Calculated properties

We ran LDA on a (001) slab of W$_{2}$Re (t$_{film}$ ≈ 13 Å, surface ∥ parent {110}_cubic, outermost W → V) and found that its calculated band gap is 0.00 eV.
When a (11$\bar{2}$0) slab of HfZr$_{2}$S$_{6}$ (P$\bar{3}$m1, no. 164) (t$_{film}$ = 7.0 Å) is calculated with PBE, the calculated band gap is 0.73 eV.
When Sr$_{2}$TiSnO$_{6}$ (I4/m, no. 87) is calculated with PBE, the calculated band gap is 3.05 eV.
We ran PBE0+D3(BJ)-ATM on a two-dimensional (2D) nanosheet of Cu$_{2}$SO$_{4}$ (Fddd, no. 70) (1L nanosheet) and found that its calculated band gap is 4.52 eV.
When the (100) surface of CoPtSi2 (Pmn21) (6.8 Å film) is calculated with r2SCAN, the calculated band gap is 0.00 eV.
When InGe$_{2}$NbO$_{8}$ (I$\bar{4}$m2, no. 119) is calculated with HSE06@PBE, the calculated band gap is 5.21 eV.
We ran PBEsol+D3(BJ) on a two-dimensional (2D) nanosheet of AlGa$_{5}$Te$_{3}$Se$_{3}$ and found that its calculated band gap is 1.44 eV.
When GeBi$_{2}$Se$_{2}$Te$_{2}$ (R3m, no. 160) is calculated with r²SCAN+rVV10, the calculated band gap is 0.29 eV.
When a (0001) film of Bi (about 8 Å thick, with Sb for the outermost Bi) is calculated with PBE+SOC, the calculated band gap is 0.00 eV.
When Ta$_{3}$NbO$_{10}$ (Cm, no. 8) is calculated with PBE0+D3(BJ)-ATM, the calculated band gap is 4.10 eV.
When In5AlAs2Sb4 (Pm) is calculated with r2SCAN (remark: doubtful: the gap is so narrow that the bands may be crossed or inverted), the calculated band gap is 0.09 eV.
We ran PBE0@PBE on a (100) slab of Li$_{3}$GaAl$_{2}$O$_{6}$ (C2/m, no. 12) (t$_{film}$ = 13.0 Å) and found that its calculated band gap is 4.91 eV.
When 2H-AgInO$_{2}$ is calculated with PBEsol, the calculated band gap is 0.29 eV. Experimentally, AgInO2 (3-layer polytype, R-3m) has a band gap of 2.05 eV (powder, diffuse reflectance).
When the (110) surface of KH (Fm-3m) (15.9 Å film) is calculated with PBEsol, the calculated band gap is 2.59 eV.
When a sheet of PbBi2Te4 is calculated with HSE06, the calculated band gap is 1.48 eV.
We ran PBE on HfMoWTiO8 (Pm) and found that its calculated band gap is 0.00 eV.
When the (111) surface of L12 Fe3Ga (Pm-3m) (4.2 Å film) is calculated with r²SCAN+rVV10, the calculated band gap is 0.00 eV.
When a (0001) slab of hcp Rh (P6$_{3}$/mmc, no. 194) (t$_{film}$ = 10.8 Å) is calculated with WC, the calculated band gap is 0.00 eV. When bulk Rh (Fm-3m) is measured, the band gap is 0 eV (a metal, no gap).
We ran r2SCAN on a (110) slab of TaW (Pm$\bar{3}$m, no. 221) (t$_{film}$ = 11.5 Å) and found that its calculated band gap is 0.00 eV.
When a two-dimensional (2D) nanosheet of WMoO$_{6}$ (Pm, no. 6) (1L nanosheet) is calculated with HSE06@PBE, the calculated band gap is 2.79 eV.
When a (010) slab of La$_{2}$OS$_{2}$ (Pnma, no. 62) (t$_{film}$ = 6.1 Å) is calculated with PBE+D3(BJ), the calculated band gap is 2.03 eV.
We ran PBEsol on Sn$_{2}$SeS (P4/mmm, no. 123) and found that its calculated band gap is 0.00 eV.
We ran rev-vdW-DF2 on W2GeSi3 (P4mm) and found that its calculated band gap is 0.00 eV.
We ran r2SCAN on a (10$\bar{1}$0) slab of MgZn2-type YRe$_{2}$ (t$_{film}$ = 9.4 Å) and found that its calculated band gap is 0.00 eV. In experiments on bulk YRe2 (C14, P63/mmc), the band gap is 0 eV (a metal, no gap).
When K3MgCd2F9 (P-3m1) is calculated with LDA, the calculated band gap is 3.92 eV.
We ran HSE06@PBE on the (100) surface of Sr2MgB2S6 (C2/m) (14.5 Å film) and found that its calculated band gap is 2.56 eV.
We ran PBEsol on the (11-20) surface of CuPt-ordered InGaAs2 (R3m) (10.4 Å film) and found that its calculated band gap is 0.73 eV. In the lab, Ga0.5In0.5As (alloy, F-43m) shows a band gap of 0.72 eV (polycrystal, 300 K, direct, n = 5e16 to 2.5e18 cm-3, photoconductivity).
When a (110) slab of Pb$_{4}$SnSe$_{5}$ (I4/mmm, no. 139) (t$_{film}$ = 12.1 Å) is calculated with LDA, the calculated band gap is 0.60 eV.
We ran HSE06@PBE on PbSnSe$_{2}$ (R$\bar{3}$m, no. 166) (remark: doubtful: the step to a band edge, which was taken from another method's bands, may not hold here) and found that its calculated band gap is 0.00 eV.
When Al$_{2}$InGaSb$_{4}$ (P$\bar{4}$2m, no. 111) is calculated with optB88-vdW, the calculated band gap is 0.27 eV.
When Ti$_{3}$ZrCrN$_{5}$ (Cm, no. 8) is calculated with LAK, the calculated band gap is 0.00 eV.
When Ba$_{4}$Sn$_{3}$PbS$_{8}$ (P1, no. 1) is calculated with HSEsol, the calculated band gap is 2.28 eV.